Calculated properties

Within r2SCAN+rVV10, orthorhombic FeNi2Bi [Pmma] is found to have a volume of 16.8 Å³ per atom.
tetragonal Sc2V2SnGe [I4mm] was studied in r2SCAN meta-GGA, where its volume equals 19.4 Å³ per atom.
Zr7C2 [P63/mmc] was studied in r2SCAN meta-GGA, where its volume equals 19.6 Å³ per atom.
orthorhombic Y2TiO5 [Pnma] was studied in r2SCAN meta-GGA, where its volume equals 13.4 Å³ per atom.
CsFeSiO4 [C2] was studied in r2SCAN meta-GGA, where its volume equals 17.4 Å³ per atom.
tetragonal CaAs2Se4 [P4/mmm] was studied in r2SCAN meta-GGA, where its volume equals 27.0 Å³ per atom.
monoclinic Bi2FePdO6 [Pc] was studied in r2SCAN+U+rVV10, where its volume equals 13.9 Å³ per atom.
rhombohedral ErRu3O9 [R-3m] was studied in r2SCAN meta-GGA, where its volume equals 12.6 Å³ per atom.
Within r2SCAN meta-GGA, tetragonal Fe5B3 [I4/mcm] is found to have a volume of 9.0 Å³ per atom.
tetragonal SnF4 [I4/mmm] was studied in r2SCAN+rVV10, where its volume equals 12.7 Å³ per atom. In the lab, it shows a volume of 13.01 Å³/atom (diffraction).
triclinic CuRhO3 [P-1] was studied in r2SCAN+U+rVV10, where its volume equals 10.4 Å³ per atom.
Within r2SCAN meta-GGA, Co7Pd [Fm-3m] is found to have a volume of 11.5 Å³ per atom.
Within r2SCAN+rVV10, triclinic YCuNiS4 [P-1] is found to have a volume of 19.1 Å³ per atom.
Within r2SCAN meta-GGA, orthorhombic Cu2ZnO2 [P2_12_12] is found to have a volume of 12.5 Å³ per atom.
CdMn2UO6 [P-1] was studied in r2SCAN+U, where its volume equals 13.7 Å³ per atom.
HfMo2Mn [R-3m] was studied in r2SCAN meta-GGA, where its volume equals 16.6 Å³ per atom.
Within r2SCAN+rVV10, monoclinic RhVS4 [C2/m] is found to have a volume of 19.9 Å³ per atom.
monoclinic AuSbP5 [P2_1/m] (spin-unpolarized) was studied in r2SCAN+rVV10, where its volume equals 21.1 Å³ per atom.
Within r2SCAN meta-GGA, monoclinic Mg3HfO5 [Pc] is found to have a volume of 10.4 Å³ per atom.
Ba4CoO4S [P3m1] was studied in r2SCAN meta-GGA, where its volume equals 21.2 Å³ per atom.
ScTiCoPd4Pt [P4/mmm] was studied in r2SCAN meta-GGA, where its volume equals 14.8 Å³ per atom.
Within r2SCAN meta-GGA, triclinic LaTaCuSi [P-1] is found to have a volume of 20.5 Å³ per atom.
hexagonal Al3C2N [P6_3/mmc] was studied in r2SCAN meta-GGA, where its volume equals 10.9 Å³ per atom.
tetragonal Mn3Co [P4_2/mnm] was studied in r2SCAN meta-GGA, where its volume equals 13.0 Å³ per atom.